Simulation summary

zinc-blende AlP
functional: DFT-PBE
volume: 20.9 Å³/atom

InS in No. 12, atomically thin sheet, 2 layers thick
functional: DFT (LDA)
electron band mass: 0.38 m₀

Co6Rh4PtIr in No. 1
functional: DFT-PBEsol
E_f: 0.04 eV per atom

Ti2TaC2Si in No. 187, point defect W_Ti (6-fold site), 25% W doping
functional: DFT-r2SCAN
unit-cell parameter a: 3.088 Å
c: 17.82 Å
average bond length at the dopant site (6 nearest neighbors): 2.195 Å
relative change in mean atomic volume: -0.117 %

(010) Pd2CoHf3Ge3 surface in No. 38, 5.9 Å slab
functional: DFT (LDA)
remark: doubtful: it includes the strain energy of another functional's geometry
surface energy σ: 2.51 J/m^2

Mo2W2S5Se3 in No. 8, atomically thin sheet, 2 layers thick
functional: HSE06@PBE
remark: doubtful
conduction band minimum below the vacuum level: 3.46 eV

cuprite (Cu2O), (111) face, 5.0 Å slab
functional: DFT-HSE06
conduction band minimum below the vacuum level: 4.10 eV
experimental value: Cu2O (Pn-3m): electron affinity 3.1 eV (approximate value)

ordered Si0.125Ge0.875 in No. 215
functional: DFT-r2SCAN
bulk modulus B: 75 GPa

Ge2SnSiO8 in No. 1
functional: HSE06@PBE
computed width of the largest electronic gap close to EF: 5.187 eV
computed E_LUMO − E_HOMO: 5.187 eV

Nb2CN in No. 166
functional: DFT-r2SCAN
average DOS within approximately ±0.4 eV of the Fermi level: 0.301 states/eV per atom

(110) CuGa2 surface in No. 225, 6.1 Å slab
functional: DFT-PBEsol
average DOS within approximately ±0.2 eV of the Fermi level: 0.422 states/eV per atom

PbCd3Cs4Br12 in No. 229
functional: PET-OMat-S (machine-learned potential)
volume: 37.3 Å³/atom

PtBa2H6 in No. 64
functional: DFT-PBEsol
unit-cell parameter a: 14.38 Å
lattice parameter b: 5.879 Å
c: 5.880 Å
mass density: 6.359 g/cm^3
average nearest-neighbor distance ⟨dNN⟩: 2.085 Å
shortest interatomic distance: 1.663 Å

(001) MnLaSi2 surface in No. 63, 8.1 Å slab
functional: DFT-PBE
average nearest-neighbor distance ⟨dNN⟩: 2.543 Å
film thickness (nucleus to nucleus): 6.276 Å
shortest interatomic distance: 2.342 Å

cubic perovskite CsCdF3 in Pm-3m
functional: DFT-PBEsol
unit-cell parameter a: 4.457 Å
experimental value: a = 4.467 Å (cubic perovskite, 300 K, synchrotron powder x-ray diffraction)

ordered Cd0.75Zn0.25S in No. 1, neutral point defect Li_i, 32-atom host supercell, chemical potentials taken from the elemental phases
functional: DFT (LDA)
energy of formation: -0.18 eV

Mg2TeSe in P-4m2, I substituting for Te, 1 in 8
functional: LAK
remark: doubtful: it includes the strain energy of another functional's geometry
energy of substitution: 1.59 eV

CdHgTe2 in P3m1, (11-20) surface, 6.9 Å film
functional: optB86b-vdW
remark: doubtful: it includes the strain energy of another functional's geometry
surface energy σ: 0.28 J/m^2

Pd3Pt2NiSiGe2 in Pm
functional: revTPSS
remark: doubtful: it includes the strain energy of another functional's geometry
mixing energy relative to Pd3Pt2NiGe3 and Pd3Pt2NiSi3 in the Pm structure: 3.950 meV atom⁻¹

AlGaCu2O4 in No. 164
functional: SevenNet-l3i5 (machine-learned potential)
bulk modulus B: 164 GPa

MgGeSi2O6 in R3, sheet, 1 layer
functional: HSE06@PBE
computed band gap: 4.53 eV

Ta7ZrC8 in No. 10
functional: TPSS
remark: doubtful: it includes the strain energy of another functional's geometry
E_f: -0.76 eV per atom

AlY2InN4 in No. 156
functional: PET-OMat-S (machine-learned potential)
volume: 15.9 Å³/atom

ZrTiO4 in I-4m2, Hf substituting for Zr, 1 in 5
functional: DFT-PBE
computed width of the largest electronic gap close to EF: 2.203 eV
computed E_LUMO − E_HOMO: 2.203 eV
experimental value: undoped ZrTiO4 (alloy, Pbcn): band gap 3.65 eV (diffuse reflectance at room temperature)

galena (PbS) in Fm-3m, (110) surface, 8.5 Å film
functional: DFT-PBE
average nearest-neighbor distance ⟨dNN⟩: 2.753 Å
film thickness (nucleus to nucleus): 6.472 Å
shortest interatomic distance: 2.748 Å

GeSi4C in No. 156
functional: DFT-PBEsol
average DOS within approximately ±0.4 eV of the Fermi level: 0.088 states/eV per atom

SnGeSb4Te8 in No. 166
functional: optB88-vdW
bulk modulus B: 32 GPa

(010) ordered AlP0.2As0.8 surface in No. 8, 6.0 Å slab
functional: DFT-PBEsol
conduction band minimum below the vacuum level: 5.17 eV

(11-20) AlBAs2 surface in No. 160, 5.5 Å slab
functional: DFT-PBEsol
conduction band minimum below the vacuum level: 3.93 eV

Sn2ZrTiO6 in R3m, In substituting for Zr, 1 in 4
functional: PET-OMat-S+D3(BJ) (machine-learned potential)
energy of substitution: 5.94 eV

PbSn2Ge3Se6, atomically thin sheet
functional: DFT-PBEsol
alloy formation energy referenced to the corresponding SnGeSe2 and PbGeSe2 sheets: -0.090 meV atom⁻¹

(010) β-Ag2Te surface in No. 14, 6.6 Å slab
functional: DFT (LDA)
remark: doubtful: it includes the strain energy of another functional's geometry
surface energy σ: 0.42 J/m^2